gamma-Y<sub>2</sub>Si<sub>2</sub>O<sub>7</sub> (P2<sub>1</sub>/c, no. 14) was studied in DFT (PBEsol), where its calculated band gap equals 4.96 eV.

hexagonal WSi<sub>2</sub> was studied in r2SCAN meta-GGA, where its lowest optical phonon at the zone centre (negative if imaginary) equals 160.1 cm⁻¹.

ordered AlP<sub>0.5</sub>Sb<sub>0.5</sub> (R-3m, no. 166) was studied in DFT (PBEsol), where its formation energy equals -0.17 eV per atom.

LaMn<sub>2</sub>Ge<sub>2</sub> (I4/mmm, no. 139) (antiferromagnetic order between adjacent (100) planes) was studied in DFT (PBEsol), where its magnetic moment equals 0.00 μB per atom. As measured, LaMn2Ge2 (I4/mmm) has a saturation moment per atom of 0.624 μB (single crystal, 10 K, SQUID magnetometry).

Within TPSS, CrC (I4/mmm, no. 139) (at the lattice parameters of CrN) is found to have a calculated band gap of 0.00 eV.

LiZnC<sub>12</sub> (P6/mmm, no. 191) was studied in r2SCAN meta-GGA (remark: doubtful: it relaxed to a cell whose proportions differ from the given one's by over 8%), where its density of states within about 0.4 eV of the Fermi level equals 0.126 states/eV per atom.

Pd<sub>4</sub>InBi (P-6m2, no. 187) (at 8 GPa) was studied in DFT (PBE), where its volume equals 17.1 Å³ per atom.

YScN2 (P4/mmm) was studied in PET-OMat-S (machine-learned potential) (remark: without LO-TO splitting), where its highest zone-center phonon equals 507 cm⁻¹.

MgZnO2 (Pmc21) was studied in optB88-vdW (remark: doubtful: it includes the strain energy of another functional's geometry), where its energy relative to the P3m1 order equals -2.027 meV/atom.

SbP<sub>4</sub>TaO<sub>10</sub> (Pc, no. 7) was studied in r²SCAN+D3(BJ)-ATM, where its electron effective mass equals 2.03 electron masses.

Sr<sub>4</sub>Ti<sub>3</sub>O<sub>10</sub> (I4/mmm, no. 139) was studied in SevenNet-0 (machine-learned potential), where its volume equals 13.0 Å³ per atom.

Within PBE+D3(BJ), hexagonal La<sub>2</sub>O<sub>3</sub> (biaxially strained by +1% in the (0001) plane, cell otherwise fixed) is found to have an energy relative to the unstrained cell of 3.315 meV/atom and a mean in-plane stress, positive in tension of 3.143 GPa.